{"formula": "cubic ordered Mo0.75W0.25O3", "sg": "Im-3m", "xc": "DFT-PBE", "density [g/cm³]": 4.946, "mean distance to the nearest neighbour [Å]": 1.908, "lattice constant a [Å]": 7.638, "mean distance from W to its 6 nearest neighbours [Å]": 1.912, "mean distance from Mo to its 6 nearest neighbours [Å]": 1.909}
{"formula": "MgZnSiGeO6", "sg": "R3", "xc": "DFT-PBE", "density [g/cm³]": 4.888, "mean distance to the nearest neighbour [Å]": 1.866, "lattice constant a [Å]": 4.919, "lattice constant c [Å]": 13.93, "mean distance from Si to its 6 nearest neighbours [Å]": 1.823, "mean distance from Ge to its 6 nearest neighbours [Å]": 1.921}
{"formula": "monoclinic GeCSi6", "sg": "Pm", "xc": "DFT-PBE", "density [g/cm³]": 2.932, "mean distance to the nearest neighbour [Å]": 2.161, "lattice constant a [Å]": 6.092, "lattice constant b [Å]": 3.656, "lattice constant c [Å]": 6.437, "β of the conventional cell [°]": 90.47}
{"formula": "monoclinic ordered GaSb0.4P0.4As0.2", "sg": "Pm", "xc": "DFT-PBEsol", "density [g/cm³]": 5.096, "mean distance to the nearest neighbour [Å]": 2.445, "lattice constant a [Å]": 7.043, "lattice constant b [Å]": 4.077, "lattice constant c [Å]": 16.71, "β of the conventional cell [°]": 98.13}
{"formula": "cubic KNaSbNbO6", "sg": "F-43m", "xc": "DFT-PBE", "density [g/cm³]": 4.867, "mean distance to the nearest neighbour [Å]": 2.158, "lattice constant a [Å]": 7.983, "mean distance from K to its 12 nearest neighbours [Å]": 2.822, "mean distance from Na to its 12 nearest neighbours [Å]": 2.822}
{"formula": "rhombohedral ZnGeHfSnO6", "sg": "R3", "xc": "DFT-PBEsol", "density [g/cm³]": 7.319, "mean distance to the nearest neighbour [Å]": 2.055, "lattice constant a [Å]": 5.409, "lattice constant c [Å]": 14.27, "mean distance from Sn to its 6 nearest neighbours [Å]": 2.082, "mean distance from Hf to its 6 nearest neighbours [Å]": 2.080}
{"formula": "triclinic RbSb2S4", "sg": "P-1", "xc": "DFT-PBE", "density [g/cm³]": 3.631, "mean distance to the nearest neighbour [Å]": 2.539, "lattice constant a [Å]": 6.708, "lattice constant b [Å]": 6.853, "lattice constant c [Å]": 9.481, "mean distance from Rb to its 9 nearest neighbours [Å]": 3.591}
{"formula": "MgSn2PbO4", "sg": "I4mm", "xc": "PBE+D3(BJ)", "density [g/cm³]": 6.119, "mean distance to the nearest neighbour [Å]": 2.097, "lattice constant a [Å]": 5.508, "lattice constant c [Å]": 9.533, "mean distance from Sn to its 4 nearest neighbours [Å]": 2.219, "mean distance from Mg to its 4 nearest neighbours [Å]": 1.995}
{"formula": "triclinic ordered AsSbSe0.5STe1.5", "sg": "P-1", "xc": "PBE+D3(BJ)", "density [g/cm³]": 5.811, "mean distance to the nearest neighbour [Å]": 2.637, "lattice constant a [Å]": 7.981, "lattice constant b [Å]": 8.005, "lattice constant c [Å]": 9.722, "mean distance from S to its 3 nearest neighbours [Å]": 2.640}
{"formula": "monoclinic Hf4Zr2CN5", "sg": "Cm", "xc": "DFT-r2SCAN", "density [g/cm³]": 11.42, "mean distance to the nearest neighbour [Å]": 2.248, "lattice constant a [Å]": 10.72, "lattice constant b [Å]": 3.224, "lattice constant c [Å]": 9.110, "β of the conventional cell [°]": 115.3}
{"formula": "scheelite-type PbWO4", "sg": "I41/a", "measured": "density = 8.411 g/cm³ (stolzite, tetragonal, X-ray), a = 5.465, c = 12.048 Å (290 K, diffraction)", "xc": "DFT-PBEsol", "density [g/cm³]": 8.499, "mean distance to the nearest neighbour [Å]": 1.932, "lattice constant a [Å]": 5.465, "lattice constant c [Å]": 11.91, "mean distance from W to its 4 nearest neighbours [Å]": 1.800}
{"formula": "trigonal Ag6AlIn5O12", "sg": "P-31m", "xc": "DFT-PBEsol", "density [g/cm³]": 7.131, "mean distance to the nearest neighbour [Å]": 2.056, "lattice constant a [Å]": 5.569, "lattice constant c [Å]": 12.49, "mean distance from In to its 6 nearest neighbours [Å]": 2.177, "mean distance from Al to its 6 nearest neighbours [Å]": 1.958}
{"formula": "orthorhombic ordered BaTe0.5S2.5", "sg": "Cmm2", "xc": "DFT-PBEsol", "density [g/cm³]": 4.731, "mean distance to the nearest neighbour [Å]": 2.506, "lattice constant a [Å]": 9.873, "lattice constant b [Å]": 10.01, "lattice constant c [Å]": 3.995, "mean distance from Te to its 2 nearest neighbours [Å]": 2.443}
{"formula": "monoclinic ordered BaZn0.75Cd0.25OSe", "sg": "Pm", "xc": "DFT-PBE", "density [g/cm³]": 5.453, "mean distance to the nearest neighbour [Å]": 2.315, "lattice constant a [Å]": 7.200, "lattice constant b [Å]": 3.840, "lattice constant c [Å]": 13.67, "β of the conventional cell [°]": 94.00}
{"formula": "Mg2Zn2SeTe3", "sg": "Pmm2", "xc": "DFT-PBE", "density [g/cm³]": 4.408, "mean distance to the nearest neighbour [Å]": 2.631, "lattice constant a [Å]": 4.385, "lattice constant b [Å]": 8.824, "lattice constant c [Å]": 6.241, "mean distance from Mg to its 4 nearest neighbours [Å]": 2.747}
{"formula": "orthorhombic ordered Si0.5Ge0.5", "sg": "Iba2", "xc": "DFT-PBE", "density [g/cm³]": 4.181, "mean distance to the nearest neighbour [Å]": 2.397, "lattice constant a [Å]": 6.839, "lattice constant b [Å]": 6.841, "lattice constant c [Å]": 6.839, "mean distance from Si to its 4 nearest neighbours [Å]": 2.429}
{"formula": "Ga3Al2As4P", "sg": "Cm", "xc": "DFT (LDA)", "density [g/cm³]": 4.535, "mean distance to the nearest neighbour [Å]": 2.399, "lattice constant a [Å]": 13.09, "lattice constant b [Å]": 3.948, "lattice constant c [Å]": 9.668, "β of the conventional cell [°]": 119.5}
{"formula": "MgZn2Cd2O5", "sg": "Cm", "xc": "DFT-PBEsol", "density [g/cm³]": 5.696, "mean distance to the nearest neighbour [Å]": 2.012, "lattice constant a [Å]": 11.25, "lattice constant b [Å]": 3.344, "lattice constant c [Å]": 8.262, "β of the conventional cell [°]": 120.3}
{"formula": "tetragonal VTaO4", "sg": "I41md", "xc": "DFT-PBEsol", "density [g/cm³]": 7.534, "mean distance to the nearest neighbour [Å]": 1.970, "lattice constant a [Å]": 6.627, "lattice constant c [Å]": 5.941, "mean distance from Ta to its 6 nearest neighbours [Å]": 1.993}
{"formula": "tetragonal ordered Sr0.5Ca0.5RuO3", "sg": "I-42m", "xc": "DFT-PBEsol", "density [g/cm³]": 6.104, "mean distance to the nearest neighbour [Å]": 2.067, "lattice constant a [Å]": 5.425, "lattice constant c [Å]": 7.872, "mean distance from Sr to its 12 nearest neighbours [Å]": 2.755, "mean distance from Ca to its 12 nearest neighbours [Å]": 2.745}
{"formula": "triclinic ordered Sn0.25Ge0.25Si0.5O2", "sg": "P1", "xc": "DFT-r2SCAN", "density [g/cm³]": 3.114, "mean distance to the nearest neighbour [Å]": 1.685, "lattice constant a [Å]": 5.125, "lattice constant b [Å]": 5.205, "lattice constant c [Å]": 9.077, "mean distance from Ge to its 4 nearest neighbours [Å]": 1.747}
{"formula": "tetragonal ordered Hf0.5Zr0.5Si0.5Ge0.5O4", "sg": "I-4m2", "xc": "DFT (LDA)", "density [g/cm³]": 6.263, "mean distance to the nearest neighbour [Å]": 1.757, "lattice constant a [Å]": 6.591, "lattice constant c [Å]": 6.084, "mean distance from Si to its 4 nearest neighbours [Å]": 1.637, "mean distance from Ge to its 4 nearest neighbours [Å]": 1.741}
{"formula": "Al7InP3As2Sb3", "sg": "Pm", "xc": "DFT-r2SCAN", "density [g/cm³]": 3.807, "mean distance to the nearest neighbour [Å]": 2.452, "lattice constant a [Å]": 7.143, "lattice constant b [Å]": 8.239, "lattice constant c [Å]": 7.154, "β of the conventional cell [°]": 109.2}
{"formula": "cubic ordered KMg0.5Zn0.5F3", "sg": "Fm-3m", "xc": "DFT-PBEsol", "density [g/cm³]": 3.598, "mean distance to the nearest neighbour [Å]": 2.165, "lattice constant a [Å]": 8.043, "mean distance from Mg to its 6 nearest neighbours [Å]": 1.990, "mean distance from Zn to its 6 nearest neighbours [Å]": 2.032}